Computed values

crystal  space group  case  method  remark  result  lab value
intermetallic MoRu₃  P6̄m2, #187  -  rev-vdW-DF2  -  density of states N(E) averaged over approximately E_F ± 0.2 eV 0.964 states/eV per atom; average Fermi velocity 4.762 10⁵ m/s  -
CuCo2Ni  P-6m2  -  DFT-PBEsol  -  density of states N(E) averaged over approximately E_F ± 0.2 eV 0.908 states/eV per atom; average Fermi velocity 3.206 10⁵ m/s; spin polarization around the Fermi energy -64.24 %; maximum atom-resolved spin moment 1.620 μB; orientationally averaged unscreened plasma frequency 6.126 eV; intraband plasma frequency ω_p (E ∥ ab) 6.399 eV  -
hafnium niobium oxide (HfNbO₄)  P4̄m2, #115  +0.75% uniaxial strain along [100]  DFT-PBEsol  -  density of states N(E) averaged over approximately E_F ± 0.2 eV 0.649 states/eV per atom; energy difference ΔE with respect to the unstrained lattice 0.469 meV/atom; applied uniaxial stress (σ > 0 for tension) 2.185 GPa  -
C49 hafnium disilicide  Cmcm, #63  -  WC  -  density of states N(E) averaged over approximately E_F ± 0.2 eV 0.221 states/eV per atom  -
CsCoCl3  P63/mmc  -  DFT-PBEsol  -  density of states N(E) averaged over approximately E_F ± 0.2 eV 0.876 states/eV per atom; spin polarization around the Fermi energy -100 %; maximum atom-resolved spin moment 2.479 μB  ordered moment 3.11 μB (single crystal, for Co, neutron diffraction)
CsSb  F-43m  -  DFT-PBEsol  -  density of states N(E) averaged over approximately E_F ± 0.2 eV 4.916 states/eV per atom; average Fermi velocity 0.805 10⁵ m/s; total-energy difference E − E_P212121 1234 meV/atom  -
1T-germanium diselenide  -  on the lattice of SnSe2  optB88-vdW  doubtful  density of states N(E) averaged over approximately E_F ± 0.2 eV 0.368 states/eV per atom  -
molybdenum iron phosphide (MoFeP₂)  P3̄m1, #164  -  DFT-PBE  -  density of states N(E) averaged over approximately E_F ± 0.2 eV 0.642 states/eV per atom; average Fermi velocity 2.973 10⁵ m/s  -
BaReO3  Pm-3m  +0.5% biaxial strain in the (111) plane  DFT-PBE  -  density of states N(E) averaged over approximately E_F ± 0.2 eV 0.613 states/eV per atom; energy difference ΔE with respect to the unstrained lattice 0.611 meV/atom; average in-plane stress (tensile positive) 1.501 GPa  -
Ni3Si  Pm-3m  -  DFT-PBE  doubtful  density of states N(E) averaged over approximately E_F ± 0.2 eV 0.477 states/eV per atom  -
TiVSe2Te2  -  sheet  DFT-PBE  -  density of states N(E) averaged over approximately E_F ± 0.2 eV 0.529 states/eV per atom; spin polarization around the Fermi energy 41.25 %; maximum atom-resolved spin moment 1.161 μB  -
monoclinic tungsten diphosphide  -  -  DFT-PBE  -  density of states N(E) averaged over approximately E_F ± 0.2 eV 0.270 states/eV per atom  -
ZrSeTe  -  isolated sheet, -3% biaxial strain in its plane  DFT-PBEsol  -  density of states N(E) averaged over approximately E_F ± 0.2 eV 0.344 states/eV per atom; energy difference ΔE with respect to the unstrained lattice 12.56 meV/atom; avg. in-plane σ_2D (tension > 0) -1.799 N/m  -
lithium niobium oxide (Li₄NbO₄)  I4/m, #87  -  DFT-r2SCAN  -  density of states N(E) averaged over approximately E_F ± 0.2 eV 0.030 states/eV per atom  -
CsCl-type rhodium aluminide  -  -  DFT-PBEsol  -  density of states N(E) averaged over approximately E_F ± 0.2 eV 0.266 states/eV per atom; average Fermi velocity 5.736 10⁵ m/s; total-energy difference E − E_P3m1 -723.7 meV/atom  -
SnGeSi  C2/m, #12  +1% biaxial strain in the (001) plane, other dimensions held  DFT (LDA)  -  density of states N(E) averaged over approximately E_F ± 0.2 eV 0.051 states/eV per atom; energy difference ΔE with respect to the unstrained lattice 2.374 meV/atom; average in-plane stress (tensile positive) 1.540 GPa  -